First-principles data

Q: What does LAK give for tetragonal FeTe in P4/nmm (remark: in its own antiferromagnetic order)?
A: The net spin moment is 0.00 μ_B/atom.

When Na2O2 (P-62m) is measured, the formation enthalpy is -515 kJ/mol, or -1.334 eV/atom (298 K).
Task: estimate the revPBE result for Na2O2 in P-62m.
Answer: formation enthalpy -0.95 eV per atom

Task: estimate the r2SCAN0 result for cubic NiS2 (remark: in its own antiferromagnetic order).
Answer: net spin moment 0.00 μ_B/atom

Task: estimate the SCAN result for α-PdTi.
Answer: formation enthalpy -0.65 eV per atom

Experiment gives Zr3N4 (I-43d) a band gap of 1.6 eV (cubic Th3P4 type, direct; spectroscopy combined with theory, soft X-ray spectroscopy).
Q: What does r2SCAN0 give for c-Zr3N4 in I-43d (on the r2SCAN structure)?
A: The calculated direct band gap is 2.51 eV.

Q: What does HSEsol give for Li2CdGeS4 in Pmn21?
A: The formation enthalpy is -0.97 eV per atom.

Q: What does LDA give for NiSi3Y in Cmmm?
A: The formation enthalpy is -0.80 eV per atom.

Task: estimate the revTPSS result for Bi2CdS4 in C2/m.
Answer: cell volume per atom 24.6 Å^3/atom

Measurements on CdTe (F-43m) find a volume of 34.01 Å³/atom (diffraction).
Task: estimate the HSEsol result for zinc-blende CdTe in F-43m.
Answer: cell volume per atom 34.0 Å^3/atom

As measured, H3O6RbSe2 (P212121) has an optical gap of 4.84 eV (single crystal, 293 K, optical absorption edge).
Q: What does rev-vdW-DF2 give for H3O6RbSe2 in P212121?
A: The calculated energy band gap is 4.05 eV.

Task: estimate the r2SCANh result for bütschliite C2CaK2O6.
Answer: elastic constant C33 54.9 GPa, elastic constant C44 14.1 GPa and elastic constant C66 44.4 GPa

Q: What does MS2 give for CeNaP2Se6 in P21/c?
A: The formation enthalpy is -0.84 eV per atom.